{"formula": "Cu2GeTe3", "sg": "Cm", "case": "atomic ordering with Imm2 symmetry", "xc": "MS1", "density of states within about 0.4 eV of the Fermi level [states/eV per atom]": 0.207}
{"formula": "SnS", "sg": "P2_1/m", "case": "+2% equibiaxial strain in (001)", "xc": "DFT-LDA", "computed smallest direct gap [eV]": 0.732, "measured": "unstrained SnS (orthorhombic layered, Pnma): smallest direct gap 1.33 eV (single crystal, 300 K, spectroscopic ellipsometry)"}
{"formula": "Fe6TlSn", "sg": "P4/mmm", "case": "(100)-layered antiferromagnetic order", "xc": "DFT (PBEsol)", "volume [Å³ per atom]": 13.2}
{"formula": "Na3BrI2", "sg": "Cm", "case": "atomic ordering with P1 symmetry", "xc": "DFT-LDA", "mean electron mass [electron masses]": 0.36}
{"formula": "TiWNiAl5", "sg": "P2", "case": "+3% [010] uniaxial strain, lateral dimensions fixed", "xc": "DFT (PBEsol)", "density of states within about 0.2 eV of the Fermi level [states/eV per atom]": 0.634, "energy relative to the unstrained cell [meV/atom]": 11.52, "uniaxial stress, positive in tension [GPa]": 8.353}
{"formula": "InTiTe2", "sg": "P4/mmm", "xc": "SevenNet-0 (machine-learned potential)", "elastic constant C44 [GPa]": 8.84, "Poisson's ratio (Hill average)": 0.369}
{"formula": "Y2MnS4", "sg": "Fd-3m", "case": "+3% [001] uniaxial strain, lateral dimensions fixed", "xc": "PET-OMat-S (machine-learned potential)", "energy relative to the unstrained cell [meV/atom]": 6.069, "uniaxial stress, positive in tension [GPa]": 2.674}
{"formula": "Sn3Br4I2", "sg": "P-3m1", "case": "+2% biaxial strain in the (0001) plane, other dimensions held", "xc": "ωB97X", "computed band gap [eV]": 6.62}
{"formula": "AgInSe2", "sg": "R-3m", "xc": "DFT (r2SCAN)", "lattice constant a [Å]": 3.965, "lattice constant c [Å]": 19.89, "density [g/cm³]": 7.001, "mean distance to the nearest neighbour [Å]": 2.806, "measured": "a = 3.947, c = 19.884 Å (α-NaFeO2 type, 300 K, high-pressure phase, metastable at 1 bar); AgInSe2 (chalcopyrite, I-42d): density 5.81 g/cm³ (X-ray)"}
{"formula": "SnP2", "sg": "Pa-3", "xc": "DFT (r2SCAN)", "bulk modulus [GPa]": 77}
{"formula": "Li4HF3", "sg": "Pm-3m", "xc": "DFT-LDA", "computed smallest direct gap [eV]": 6.901}
{"formula": "Gd2MoO2", "sg": "I4/mmm", "case": "+1% uniaxial strain parallel to [001]", "xc": "DFT (PBEsol)", "lattice constant a [Å]": 3.876, "lattice constant c [Å]": 12.71, "density [g/cm³]": 7.696, "mean distance to the nearest neighbour [Å]": 2.482, "shortest distance from O to its first shell of neighbours [Å]": 2.249, "longest distance from O to its first shell of neighbours [Å]": 2.249}
{"formula": "Mn3Si", "sg": "Pm-3n", "xc": "DFT (PBEsol)", "remark": "doubtful", "density of states within about 0.2 eV of the Fermi level [states/eV per atom]": 1.390}
{"formula": "Cd4Se2STe", "sg": "P1", "case": "P1 chemical order, 80% hetero-pairs", "xc": "DFT (r2SCAN)", "computed band gap [eV]": 1.05}
{"formula": "CsSnH", "sg": "P2_1/m", "xc": "DFT (r2SCAN)", "remark": "without LO-TO splitting", "top optical phonon [cm⁻¹]": 1544}
{"formula": "ordered LaP0.8Sb0.2", "sg": "R-3m", "xc": "SevenNet-l3i5 (machine-learned potential)", "lowest optical phonon at the zone centre (negative if imaginary) [cm⁻¹]": 50.02}
{"formula": "TaMn2P2", "sg": "I4/mmm", "case": "using the ZrMn2P2 cell parameters", "xc": "hybrid DFT (HSE06)", "density of states within about 0.2 eV of the Fermi level [states/eV per atom]": 0.505}
{"formula": "MgZn4S3Se2", "sg": "Imm2", "xc": "HSEsol+SOC", "computed band gap [eV]": 2.74}
{"formula": "MoVPt2S8", "sg": "P2", "case": "using the MoVPt2Se8 cell parameters", "xc": "hybrid DFT (HSE06)", "remark": "doubtful", "computed band gap [eV]": 0.76}
{"formula": "hexagonal diamond Si", "sg": "P6_3/mmc", "case": "+2.25% [0001]/[1-100] shear strain", "xc": "MS0", "remark": "doubtful", "mean electron mass [electron masses]": 0.29, "measured": "unstrained Si (phase not stated): electron mass 0.19 m_e (light electrons (smaller of two masses))"}
{"formula": "MoFeGa", "sg": "Imm2", "case": "uud state", "xc": "DFT (PBEsol)", "lattice constant a [Å]": 2.821, "lattice constant b [Å]": 2.824, "lattice constant c [Å]": 9.673, "density [g/cm³]": 9.546, "mean distance to the nearest neighbour [Å]": 2.483}
{"formula": "Mg2Sc3AlO8", "sg": "R-3m", "xc": "DFT (r2SCAN)", "volume [Å³ per atom]": 11.4}
{"formula": "Ca6SO2Cl6", "sg": "P-31m", "xc": "r²SCAN+D3(BJ)", "hole mass (harmonic mean over directions) [m_e]": 1.373, "shear modulus (Hill average) [GPa]": 14.94, "Young's modulus (Hill average) [GPa]": 38.28, "elastic constant C11 [GPa]": 76.58, "elastic constant C12 [GPa]": 28.58}
{"formula": "Cd2Al3GaS8", "sg": "C2", "xc": "PET-MAD-S 1.6 (machine-learned potential)", "volume [Å³ per atom]": 22.8}